First-principles data

Ti₂AlSi₂ (space group Immm, no. 71) by MACE-MPA-0 (machine-learned potential) -> min. optical phonon freq. at Γ (imag. as negative) 122.3 cm⁻¹
CuAu-I-type PtMn, uniaxial strain ∥ [100]: +0.75% by r2SCAN meta-GGA -> total magnetic moment per atom 0.00 μ_B/atom
cubic Hf3N4 (space group I-43d), +2.4% uniaxial strain along [111] by HSE06 hybrid DFT -> unit-cell parameter a 6.724 Å, crystal density 12.93 g/cc, mean nearest-neighbor separation 2.188 Å, shortest Hf–X distance (X in the first shell) 2.188 Å, maximum distance from Hf to its first-shell neighbors 2.532 Å, mean transverse strain ε_trans -0.558 % [lab value: unstrained Hf3N4 (I-43d): a = 6.701 Å (powder X-ray diffraction); unstrained Hf3N4 (cubic (c-Hf3N4), I-43d): density 13.06 g/cm³]
Mg2Zn3S2Se3 (space group Imm2) by PET-OMat-S (machine-learned potential) -> Voigt–Reuss–Hill shear modulus 22.93 GPa, Young's modulus (Voigt–Reuss–Hill average) 60.40 GPa, isotropic Poisson ratio (VRH) 0.317, v_L (polycrystal) 4.703 km/s, polycrystalline transverse sound velocity 2.434 km/s, Debye temperature Θ_D from the average sound velocity 283.6 K
Co₂PdNi₄ (space group I4mm, no. 107) by EAM (force field) -> bulk modulus 169 GPa
C₈H₅ClAs₄ (space group P1̄, no. 2) by rVV10 -> V/N 15.1 Å³ per atom
Al₇P₂Bi₃Sb₂ (space group Cm, no. 8) by PET-MAD-S 1.6 (machine-learned potential) -> V/N 27.7 Å³ per atom
TaMo₂Se₆ (space group Cm, no. 8), (001) biaxial strain, ε = -2.4% by rev-vdW-DF2 -> V/N 20.1 Å³ per atom
ZrSi₅C₆ (space group P4̄m2, no. 115) by PET-MAD-S 1.6 (machine-learned potential) -> min. optical phonon freq. at Γ (imag. as negative) 118.5 cm⁻¹
CsHg (space group Pm3̄m, no. 221) by DFT (PBEsol) -> formation enthalpy -0.16 eV atom⁻¹
Zr₄FeNi (space group I422, no. 97) by r2SCAN meta-GGA -> bulk modulus 120 GPa
Lu₂CoCuO₆ (space group R3̄, no. 148) by PET-OMat-S (machine-learned potential) -> bulk modulus 120 GPa
Ca₂Co₃Au (space group R3̄m, no. 166) by r2SCAN+rVV10 -> bulk modulus 85 GPa
Sc₄Bi₃Te (space group Cmmm, no. 65) by PET-OMat-S (machine-learned potential) -> min. optical phonon freq. at Γ (imag. as negative) 38.32 cm⁻¹
Ti₆Nb₃FeIr₂ (space group Cmmm, no. 65) by PET-OMat-S (machine-learned potential) -> Voigt–Reuss–Hill shear modulus 49.30 GPa, Young's modulus (Voigt–Reuss–Hill average) 133.9 GPa, isotropic Poisson ratio (VRH) 0.358, v_L (polycrystal) 5.052 km/s, polycrystalline transverse sound velocity 2.378 km/s, Debye temperature Θ_D from the average sound velocity 316.4 K
As₂S₇ (space group P1̄, no. 2) by PBE0 -> calculated lowest direct bandgap 2.839 eV
Ba₂FePtO₆ (space group Fm3̄m, no. 225), (110) biaxial strain, ε = +0.8% by MACE-MPA-0 (machine-learned potential) -> E_strained − E_unstrained 1.375 meV per atom, mean in-plane stress σ_∥ (positive = tensile) 2.015 GPa
Lu₂C (space group P3̄m1, no. 164), at the lattice parameters of Sc₂C by PET-OMat-S (machine-learned potential) -> bulk modulus 114 GPa
CsCl-type VRu, initially P4/mmm by DFT (PBEsol) -> formation enthalpy -0.22 eV atom⁻¹
Ta₂Cr (space group I4/mmm, no. 139), uniaxial strain ∥ [110]: +1% by r2SCAN meta-GGA -> mean transverse strain ε_trans -0.442 %
La₃IrNi₂Pb₃ (space group P6̄2m, no. 189), (0001) biaxial strain, ε = -0.75% by r2SCAN meta-GGA -> unit-cell parameter a 7.560 Å, unit-cell edge length c 4.251 Å, crystal density 10.64 g/cc, mean nearest-neighbor separation 2.932 Å, shortest Ir–X distance (X in the first shell) 2.889 Å, maximum distance from Ir to its first-shell neighbors 3.093 Å
NbCu7 (space group Fm-3m) by DFT (PBEsol) -> elastic stiffness c44 87.40 GPa, maximum site-projected spin moment 0.832 μB, isotropic Poisson ratio (VRH) 0.338, v_L (polycrystal) 5.143 km/s, polycrystalline transverse sound velocity 2.546 km/s, Debye temperature Θ_D from the average sound velocity 367.4 K
Ca₂Ir₃Sn (space group R3̄m, no. 166) by vdW-DF-cx -> density of states within about 0.2 eV of the Fermi energy 0.834 states/eV per atom
Cu₂MnGaSe₄ (space group I4̄2m, no. 121) by HSE06 hybrid DFT -> calculated band gap 0.00 eV